Computed values

When NiAgCu₂ [P2₁/m] (-2% biaxial strain in the (010) plane) is calculated with DFT-PBEsol, the volume per atom is 12.3 Å^3/atom.
When InBAlN₃ [P2₁] is calculated with DFT-PBEsol, the volume per atom is 9.9 Å^3/atom.
We ran DFT-PBEsol on Pt₃Zn₃Bi₂ [Pmm2] and found that its volume per atom is 18.1 Å^3/atom.
We ran DFT (LDA) on cubic Laves phase ZrMo₂ (-0.8% biaxial strain in the (001) plane) and found that its volume per atom is 17.4 Å^3/atom. In the lab, unstrained ZrMo2 (Fd-3m) shows a volume of 18.20 Å³/atom (diffraction).
When Bi₄Se₃Te₃ [C2/m] is calculated with DFT (LDA), the volume per atom is 30.7 Å^3/atom.
When Mg3Zn5O8 [Pm] (Pm order with 46% unlike pairs) is calculated with rigid-ion Morse (force field), the volume per atom is 11.8 Å^3/atom.
When Pb4TeSe3 [Pm-3m] (-1.2% uniaxial strain along [111]) is calculated with DFT-PBEsol, the volume per atom is 29.5 Å^3/atom.
When MoSSe [P6₃mc] is calculated with PBE+D3(BJ), the volume per atom is 18.4 Å^3/atom.
We ran PET-OMAD-S (machine-learned potential) on ZnSiO3 [Ibam] (-1.5% biaxial strain in the (001) plane) and found that its volume per atom is 13.5 Å^3/atom. When unstrained ZnSiO3 (C2/c) is measured, the volume is 11.05 Å³/atom (diffraction).
We ran SevenNet-l3i5+D3(BJ) (machine-learned potential) on Li₂AuF₅ [Cmcm] (remark: doubtful: it relaxed to a cell whose proportions differ from the given one's by over 8%) and found that its volume per atom is 13.6 Å^3/atom.
We ran DFT (LDA) on h-boron nitride (-1.5% biaxial strain in the (0001) plane) and found that its volume per atom is 8.5 Å^3/atom. As measured, unstrained BN (P63/mmc) has a volume of 9.04 Å³/atom (diffraction).
We ran PET-OMat-S (machine-learned potential) on Ga₂AlPSb₂ [Imm2] and found that its volume per atom is 26.7 Å^3/atom.
We ran DFT-PBE on 24R-silicon carbide [R3m] (-0.75% uniaxial strain along [11-20]) and found that its volume per atom is 10.4 Å^3/atom. In the lab, unstrained SiC (24-layer polytype, R3m) shows a volume of 10.37 Å³/atom (diffraction).
When lead tellurite (PbTeO₃) [P2₁/m] (+2% uniaxial strain along [010]) is calculated with r²SCAN+rVV10, the volume per atom is 17.1 Å^3/atom. Measurements on unstrained PbTeO3 (C2/c) find a volume of 17.79 Å³/atom (diffraction).
When LiRuGa₂ [Fm3̄m] is calculated with DFT-r2SCAN, the volume per atom is 13.5 Å^3/atom. Experimentally, LiRuGa2 (Fm-3m) has a volume of 14.03 Å³/atom (diffraction).
When ScIn3N4 [Cm] is calculated with DFT-PBE, the volume per atom is 15.7 Å^3/atom.
When c-boron arsenide is calculated with DFT-PBEsol, the volume per atom is 13.7 Å^3/atom. Experimentally, it has a volume of 13.63 Å³/atom (diffraction).
We ran PBE+U on V₂Cu₅O₆ [P1] and found that its volume per atom is 11.0 Å^3/atom.
We ran rigid-ion Morse (force field) on BaSrZr2O6 [Amm2] (remark: doubtful) and found that its volume per atom is 14.6 Å^3/atom.
When gray selenium is calculated with DFT (LDA) (remark: doubtful: it relaxed to a cell whose proportions differ from the given one's by over 8%), the volume per atom is 24.0 Å^3/atom. In experiments on it, the volume is 27.26 Å³/atom (diffraction).
We ran DFT-PBE on Ag₂CdSn [P3m1] (+1.5% biaxial strain in the (10-10) plane) and found that its volume per atom is 21.6 Å^3/atom.
We ran CHGNet 0.3.0 (machine-learned potential) on PZO (PbZrO₃) [P4mm] (+1.5% biaxial strain in the (100) plane) and found that its volume per atom is 15.6 Å^3/atom. As measured, unstrained PbZrO3 (Pbam) has a volume of 14.27 Å³/atom (100 K, diffraction).
When SiSn [Imm2] (-1% uniaxial strain along [100]) is calculated with GFN1-xTB (tight binding), the volume per atom is 27.1 Å^3/atom.
When Zr₂GeSiO₈ [Cmm2] is calculated with DFT-PBE, the volume per atom is 10.9 Å^3/atom.